* Cs2MoOBr5 [I4mm]: mTASK hole effective mass m_h* harmonically averaged over directions 3.244 m₀, highest spin magnetic moment among all atomic sites 1.042 μB
* Ba3Be3AsP2H3 [R3]: r2SCAN+D3(BJ)-ATM ΔH_f -0.83 eV atom⁻¹
* Sc4SnO8 [C2/m]: LDA (remark: doubtful: it includes the strain energy of another functional's geometry) ΔH_f -3.32 eV atom⁻¹
* LaPtAl3 [I4mm]: GGA-PBEsol (remark: without LO-TO splitting) highest optical phonon frequency at Γ 340 cm^-1
* W3Te4 [P6_3/m]: r²SCAN ρ_calc 10.29 g cm⁻³, average distance from each atom to its closest neighbor 2.736 angstrom, unit-cell parameter a 10.59 angstrom, length of lattice vector c 3.531 angstrom, ⟨d⟩ from the W site to its 8 NNs 2.815 angstrom
* La2SrIn [P4/mmm]: mBEEF (remark: doubtful: it relaxed to a cell whose proportions differ from the given one's by over 8%) electronic density of states near the Fermi level (within about 0.2 eV) 1.532 states/eV per atom, mean Fermi velocity ⟨v_F⟩ 1.459 10⁵ m/s
* InRuAs [P-62m]: optB88-vdW ΔH_f 0.22 eV atom⁻¹
* Rb2MnCl5Br [I4mm]: TASK highest spin magnetic moment among all atomic sites 3.366 μB
* BAl3P3As [P3m1]: r²SCAN (remark: without LO-TO splitting) highest optical phonon frequency at Γ 692 cm^-1
* HfCoNiSi3 [R3m], +1% biaxial strain in the (0001) plane: GGA-PBEsol lowest zone-center optical phonon frequency (negative if imaginary) 106.4 cm^-1
* HfCuNi3Zn [R3m]: HSE electronic density of states near the Fermi level (within about 0.2 eV) 0.455 states/eV per atom
* Hf2ZrGa3Al6 [Fmmm], under 4 GPa pressure: rMS-RPBEl theoretical band gap E_g 0.00 eV
* Na4H2O2BrCl [Pm]: PBEsol+D3 volume 15.3 A^3/atom
* MgZn3O2S2 [C2]: HSE theoretical band gap E_g 2.83 eV
* CaPtAl3 [I4mm]: GGA-PBEsol ΔH_f -0.67 eV atom⁻¹
* TaNbRu4Cu2 [I4/mmm]: SevenNet-0 (machine-learned potential) volume 14.6 A^3/atom
* L12 FePd3 [Pm-3m], +4.5% (110) biaxial strain, out-of-plane dimension fixed: r²SCAN electronic density of states near the Fermi level (within about 0.2 eV) 0.611 states/eV per atom, mean Fermi velocity ⟨v_F⟩ 3.818 10⁵ m/s, spin polarization ratio near the Fermi energy -47.03 %, highest spin magnetic moment among all atomic sites 3.651 μB, ΔE vs. the undeformed cell 67.21 meV atom⁻¹, mean in-plane stress σ_∥ (positive = tensile) 14.67 GPa [experiment: unstrained FePd3 (ordered AuCu3 type, Pm-3m): ordered moment 2.73 μB (for Fe)]
* Sr2PdGa3 [P-6m2]: r²SCAN ΔH_f -0.64 eV atom⁻¹
* BaCaMo2O8 [I-4]: HSE (remark: doubtful) electron effective mass m* 2.76 m₀
* SiGe4C [P3m1], under 6 GPa pressure: LDA electronic density of states near the Fermi level (within about 0.2 eV) 0.097 states/eV per atom
* MgTe [R-3m], +2% axial strain along [11-20] at fixed cross-section: HSE06+D3 theoretical smallest direct gap 2.910 eV, ΔE vs. the undeformed cell 2.121 meV atom⁻¹, σ_uniaxial (tensile > 0) 1.065 GPa [experiment: unstrained MgTe (F-43m): band gap 3.67 eV (2 K)]
* MgSn2O3 [Pmm2]: r²SCAN theoretical smallest direct gap 0.907 eV
* SnTa2S4Se2 [C2/m]: BEEF-vdW ΔH_f -0.73 eV atom⁻¹
* LaSi2TaO8 [I-4m2]: GGA-PBEsol lowest zone-center optical phonon frequency (negative if imaginary) 89.03 cm^-1, mean electronic dielectric constant ε_∞ 4.284, mean long-wavelength refractive index 2.070, double refraction (n_e − n_o) 0.078
* La2AgAuIn2Ga4 [C2], under biaxial strain of +1.6% in the (001) plane: vdW-DF-C09 theoretical band gap E_g 0.00 eV
* BaMg3 [P6_3/mmc]: HSE electronic density of states near the Fermi level (within about 0.2 eV) 0.684 states/eV per atom
* BaSrCdSb2 [Cm]: HSE ΔH_f -1.01 eV atom⁻¹
* AuAlS2 [C2/c]: GGA-PBEsol (remark: without LO-TO splitting) highest optical phonon frequency at Γ 452 cm^-1
* Al2S2Se [I4_1md]: PET-MAD-S 1.6 (machine-learned potential) ΔH_f -1.19 eV atom⁻¹
* Ir3Ru [P4/mmm]: HSE ΔH_f -0.01 eV atom⁻¹
* ordered HgS0.25Se0.75 [P-4m2]: PET-MAD-S 1.6 (machine-learned potential) ΔH_f -0.25 eV atom⁻¹
* ZnTe [R-3m]: r2SCAN+D3(BJ) volume 27.8 A^3/atom [experiment: ZnTe (F-43m): volume 28.08 Å³/atom (diffraction)]